| Compound | Symmetry | Case | Functional | Remark | Result | lab value |
|---|---|---|---|---|---|---|
| GaAlB2N4(11-20) surface | P3m1, #156 | 7.2 Å thick | PET-MAD-S 1.6 (machine-learned potential) | - | surface energy 0.88 J/m² | - |
| Pt3NiSi4 | P21/m, #11 | - | DFT (PBEsol) | - | heat of formation -0.69 eV atom⁻¹ | - |
| Tl | P63/mmc, #194 | - | DFT (PBEsol) | - | length of lattice vector a 3.429 Å; lattice parameter c 5.536 Å; density ρ 12.04 g/cm³; nearest-neighbor distance averaged over all atoms 3.403 Å; smallest interatomic separation 3.403 Å | a = 3.46, c = 5.52 Å (hcp, 298 K), density = 11.85 g/cm³ (α, hexagonal, 293 K) |
| Ti4Nb3Al9 | P4/mmm, #123 | - | DFT (r2SCAN) | - | length of lattice vector a 5.625 Å; lattice parameter c 8.182 Å | a = 5.607, c = 8.27 Å (X-ray diffraction) |
| WMoS2Se2 | P3m1 | neutral S-on-Mo antisite, 24-atom cell | r2SCAN+rVV10 | doubtful: the moment doesn't fit the electron count, so bands are partly filled on this k-mesh | calculated E_gap (HOMO-LUMO) 0.000 eV | - |
| ordered In0.5Al1.5O3 | R3, #146 | - | PW91 | - | heat of formation -2.70 eV atom⁻¹ | - |
| HfZrGe2O8 | C2, #5 | Ge-site Ga (Ga_Ge) (site 1 of 2), site fraction 1/4 | DFT (PBEsol) | doubtful: it relaxed to a cell whose proportions differ from the given one's by over 8% | total spin magnetic moment of the cell 1 Bohr magnetons; highest spin moment of any atom 0.095 Bohr magnetons | - |
| pyrargyrite Ag3SbS3 | - | - | PBE+D3 | - | calculated widest band gap in the vicinity of the Fermi level 0.468 eV; calculated E_gap (HOMO-LUMO) 0.468 eV | optical gap = 1.93 eV (pyrargyrite, single crystal, 300 K, synthetic crystal, absorption edge) |
| FePd(11-20) surface | R-3m, #166 | 8.1 Å thick | DFT (r2SCAN) | - | workfunction 4.33 eV | - |
| InGaO3 | R3c, #161 | - | DFT (PBE) | - | calculated energy band gap 1.23 eV | InGaO3 (β-Ga2O3 type, C2/m): band gap = 3.3 eV (approximate) |
| Al2GaP2As | P3m1, #156 | - | PBE0@PBE | - | calculated energy band gap 2.54 eV | - |
| Co2ZrSi2(100) surface | I4/mmm, #139 | 7.4 Å thick | DFT (PBE) | - | workfunction 4.50 eV | - |
| thiospinel CuTi2S4 | Fd-3m | - | HSEsol | - | calculated energy band gap 0.00 eV | band gap = 0 eV (spinel, metallic, no gap) |
| La2Y2ScAl3O12 | P-4, #81 | - | DFT (PBEsol) | - | density ρ 5.862 g/cm³; nearest-neighbor distance averaged over all atoms 1.992 Å; length of lattice vector a 5.346 Å; lattice parameter c 7.668 Å; average nearest-neighbor distance around Al (CN = 6) 1.905 Å; average nearest-neighbor distance around Sc (CN = 6) 2.030 Å | - |
| TiVO4 | Pmn21 | - | DFT (PBE) | - | net magnetization 0.17 Bohr magnetons per atom | - |
| cubic Na3Bi | - | - | DFT (PBEsol) | - | length of lattice vector a 7.590 Å; density ρ 4.222 g/cm³; nearest-neighbor distance averaged over all atoms 3.287 Å; smallest interatomic separation 3.287 Å | Na3Bi (P63/mmc): density = 3.7 g/cm³ |